Compound & Space group & Case & Functional & Remark & Result & measured \\
\hline
MoTe$_{2}$ & - & two-dimensional structure, bilayer, 180° twist, Te on top of Mo & HSE06 hybrid DFT & - & electron affinity 3.7 eV & - \\
monoclinic MoSeS & Pc, no. 7 & superlattice period 2 + 2 & GFN1-xTB (tight binding) & doubtful: it relaxed to a cell whose proportions differ from the given one's by over 8% & computed band gap 1.0 eV & MoSeS (P3m1): optical gap 1.68 eV (film, 1 layer, photoluminescence) \\
tetragonal AlAg & P4/mmm, no. 123 & superlattice period 3 + 3 & DFT (PBE) & - & resistivity times mean free path, ρλ (along c) 12.99 10⁻¹⁶ Ω m² & - \\
Pd2Ni2SeSTe2 & P3m1 & 2 + 2 superlattice & WC & - & density of states within about 0.4 eV of the Fermi level 0.610 states/eV per atom & - \\
tetragonal Cd$_{2}$STe & P$\bar{4}$m2, no. 115 & - & PET-MAD-S 1.6 (machine-learned potential) & - & volume 30 Å³ per atom & - \\
Ba2F2IBr & P21/m & 2 + 2 superlattice & DFT (PBEsol) & - & mean electron effective mass 0.48 electron masses & - \\
monoclinic Co$_{2}$Cu$_{2}$AlGaAs$_{2}$ & P2$_{1}$, no. 4 & superlattice period 2 + 2 & r2SCAN meta-GGA & - & density of states within about 0.4 eV of the Fermi level 0.408 states/eV per atom & - \\
ZnCdHg2S4 & Pm & 1 + 1 superlattice & DFT (PBE) & - & hole mass (harmonic mean over directions) 0.184 m_e & - \\
monoclinic CoNiGeSi & Pm, no. 6 & - & r2SCAN meta-GGA & doubtful: it includes the strain energy of another functional's geometry & formation energy -0.3 eV per atom & - \\
rhombohedral Bi$_{2}$ScFeO$_{6}$ & R3, no. 146 & superlattice period 2 + 2 & DFT (PBE) & - & formation energy -1.7 eV per atom & - \\
SnSiCS & - & sheet, two layers, parallel, Sn over S & MACE-MPA-0+D3(BJ) (machine-learned potential) & - & binding energy of the two layers 0.204 J/m² & - \\
orthorhombic WTiIr$_{2}$ & Pmm2, no. 25 & - & PET-MAD-S 1.6 (machine-learned potential) & - & formation energy -0.6 eV per atom & - \\